Formula	Space group	Case	Functional	Remark	Result	observed
orthorhombic Sn2Ag3Ni3	Amm2, no. 38	-2% biaxial strain parallel to (001)	PET-OMat-S (machine-learned potential)	-	energy difference ΔE with respect to the unstrained lattice 3.861 meV atom⁻¹; mean in-plane stress σ∥ (positive = tensile) -1.885 GPa	-
LaCuOS	P4/nmm	-	GGA-PBEsol	-	low-frequency dielectric constant 21.1	-
Ag2CuSn	P-6m2	-	r2SCAN meta-GGA	-	cell volume per atom 18.1 Å^3/atom	-
monoclinic Y2GeSiO7	Cm, no. 8	+1% biaxial strain parallel to (010)	r2SCAN meta-GGA	-	calculated Eg (direct) 4.942 eV	-
orthorhombic Pt4GeSi3	Pmc2_1, no. 26	[010] axis strained uniaxially by -2%	r2SCAN meta-GGA	-	cell volume per atom 15.4 Å^3/atom	-
trigonal Al2InBP4	P3m1, no. 156	-	HSE06@PBE	-	calculated Eg (direct) 0.887 eV	-
hexagonal cesium magnesium chloride	-	-4.5% biaxial strain parallel to (0001)	optB88-vdW	-	calculated E_gap 5.57 eV	unstrained CsMgCl3 (P63/mmc): band gap = 8.5 eV
tungsten ditelluride	-	2D sheet, uniaxially strained in-plane by +4%, normal to a shortest lattice vector, remaining dimensions unchanged	GGA-PBEsol	-	near-Fermi-level density of states (DOS, window half-width ≈ 0.2 eV) 0.201 states/eV per atom	-
C15 ZrV2	Fd-3m	-	r2SCAN meta-GGA	-	near-Fermi-level density of states (DOS, window half-width ≈ 0.2 eV) 2.045 states/eV per atom	-
orthorhombic NbZrHf2O8	Pmm2, no. 25	+2% biaxial strain in (001), no Poisson relaxation	GGA-PBE	doubtful: the average over energy may be far from the value at the Fermi level itself, and can even change the other way	near-Fermi-level density of states (DOS, window half-width ≈ 0.4 eV) 0.254 states/eV per atom	-
CoAlCu2	P4mm	-	GGA-PBE	-	calculated E_gap 0.00 eV	-
tetragonal zinc tin antimonide	I-42d, no. 122	[001] axis strained uniaxially by -0.8%	BLYP+D3	doubtful: the differences between the cells may be largely numerical noise or rounding; without LO-TO splitting	top zone-centre optical mode 189 cm⁻¹	-